Calculated properties

In experiments on MgAg (Pm-3m), the volume is 18.16 Å³/atom (diffraction). With OFR2, we obtain for B2 MgAg a volume of 17.5 Å³/atom.

As measured, Bi4Ge3O12 (I-43d) has a static permittivity of 16 (cubic, single crystal, unclamped). With RPBE, we obtain for Bi4Ge3O12 (I-43d) a static permittivity of 15.8.

In the lab, LaTe (Fm-3m) shows a formation enthalpy of -279.2 kJ/mol (298 K, Knudsen effusion mass spectrometry). Calculations on NaCl-type LaTe with optB86b-vdW yield an energy of formation of -1.61 eV/atom.

As measured, ZnSiP2 (I-42d) has a static permittivity of 11.52 (average over crystal directions). With r²SCAN, we obtain for chalcopyrite ZnSiP2 (#122) a static permittivity of 11.2.

Calculations on Cs2CdSn3Se8 (#19) with LAK yield an energy of formation of -0.77 eV/atom.

Experiment gives ZnSe (F-43m) a bulk modulus of 62 GPa (zincblende, ultrasonic). With OFR2, we obtain for zinc-blende ZnSe (F-43m) a bulk modulus of 66 GPa.

Experimentally, CsErZnSe3 (Cmcm) has a = 4.117, b = 15.816, c = 10.857 Å (153 K, diffraction, on the paper's own axes). Calculations on CsErZnSe3 (Cmcm) with HSEsol yield a lattice constant a of 4.086 Å, a lattice constant b of 15.815 Å and a lattice constant c of 10.760 Å.

Experimentally, CrBr3 (R-3) has a = 6.27, c = 18.269 Å (rhombohedral layered, 300 K, hexagonal setting, X-ray powder diffraction). Calculations on CrBr3 (#148) with revPBE (remark: it relaxed far from the starting structure) yield a lattice constant a of 6.552 Å and a lattice constant c of 25.645 Å.

With PBE0, we obtain for CaIrO3 (#63) an energy of formation of -1.76 eV/atom.

In experiments on AgAuTe4 (P2/c), b = 4.478 Å (X-ray structure refinement, on the paper's own axes). Calculations on sylvanite (AgAuTe4) with revTPSS yield a lattice constant a of 8.869 Å, a lattice constant b of 4.455 Å, a lattice constant c of 10.149 Å and a cell angle β of 124.01 degrees.

Calculations on CdSb (#61) with r2SCAN+D3 yield an electronic permittivity of 20.3.

Experiment gives BaSnO3 (Pm-3m) a shear modulus of 99.9 GPa (polycrystal, 95% dense, ultrasonic pulse-echo), a Young's modulus of 244 GPa (cubic, ceramic) and a Poisson's ratio of 0.221 (polycrystal, 95% dense, ultrasonic pulse-echo). Calculations on cubic BaSnO3 with PBE yield an isotropic shear modulus of 88.7 GPa, an isotropic Young's modulus of 218 GPa, an isotropic Poisson's ratio of 0.229, an elastic constant C11 of 251 GPa, an elastic constant C12 of 76.1 GPa and an elastic constant C13 of 76.1 GPa.